BEEF-vdW predicts that monoclinic ZrSiP₂ (Pm, #6) has a density of states N(E) averaged over approximately EF ± 0.2 eV of 0.039 states/eV per atom.
optB88-vdW gives rhombohedral MgHf₂C (R3̄m, #166) a volume of 18 Å3/atom.
r²SCAN predicts that tetragonal FeNiP (P4/nmm, #129) has a computed VBM–CBM gap of 0.0 eV.
MACE-MPA-0 (machine-learned potential) gives baddeleyite-type NbNO (P2₁/c, #14) a volume of 11 Å3/atom. When it is measured, the volume is 10.65 Å³/atom (diffraction).